Simulation summary

formula; space group; case; method; remark; result; expt.
CuIr; P-3m1; on the lattice of RuIr; GGA-PBEsol; -; "phonon contribution to the basal-plane electrical resistivity at 300 K 13.53 μΩ-cm; phonon resistivity ρph parallel to c at T = 300 K 13.05 μΩ-cm; λep 0.358; electron mean free path λ (300 K) 6.122 nm"; -
Al3AsP2; P3m1; -; PET-OMat-S (machine-learned potential); without LO-TO splitting; highest phonon wavenumber at q = 0 (without LO–TO splitting) 427 cm^-1; -
gray tin (Sn); -; biaxial ε∥ = +1%, (001) plane; GGA-PBE; -; lowest ω_opt(Γ) (< 0 if imaginary) 179.2 cm^-1; -
rhombohedral Al4C3; -; biaxial ε∥ = -1%, (0001) plane; GGA-PBE; -; calculated band gap Eg 1.30 eV; unstrained Al4C3 (R-3m): band gap = 3.0 eV (approximate value)
ZnTe; F-43m; +3% biaxial strain in the (001) plane; GW (G0W0 from PBE); -; calculated minimum direct band gap 1.972 eV; unstrained ZnTe (sphalerite, F-43m): band gap = 2.25 eV (at Γ)
chernovite (AsO4Y); -; -; PET-OMAD-S (machine-learned potential); -; volume 13.2 A^3/atom; volume = 12.40 Å³/atom (diffraction)
rutile GeO2; P42/mnm; at 12 GPa; GGA-PBEsol; -; electron band mass 0.26 m_0; -
C4Si3Ti; P-4m2; ε_biax = +2% in the (001) plane, all other strains zero; GFN1-xTB (tight binding); doubtful; electron band mass 5.05 m_0; -
WC-type CMo; -; -; GGA-PBE; -; volume 10.4 A^3/atom; -
β-brass (CuZn); Pm-3m; -; LDA; -; "density of states N(E) averaged over approximately EF ± 0.2 eV 0.237 states/eV per atom; average Fermi velocity 13.12 10⁵ m/s; modulus of rigidity (Hill average) 38.76 GPa; VRH-averaged elastic modulus E 107.2 GPa; elastic constant C11 159.2 GPa; elastic constant C12 148.2 GPa"; "shear modulus = 36.9 GPa (298 K, Hill average of single-crystal elastic constants, ultrasonic), C11 = 127.9 GPa (beta-brass, single crystal, 298 K, ultrasonic pulsing), C12 = 109.7 GPa (bcc, single crystal, ordered); CuZn (bcc): Young's modulus = 98.067 GPa (polycrystal)"
LiH; Fm-3m; at 20 GPa; LDA; -; volume 5.5 A^3/atom; LiH (Fm-3m) at ambient pressure: volume = 8.45 Å³/atom (diffraction)
D022 Ga3Nb; -; -; GGA-PBEsol; -; bulk modulus K 138 GPa; -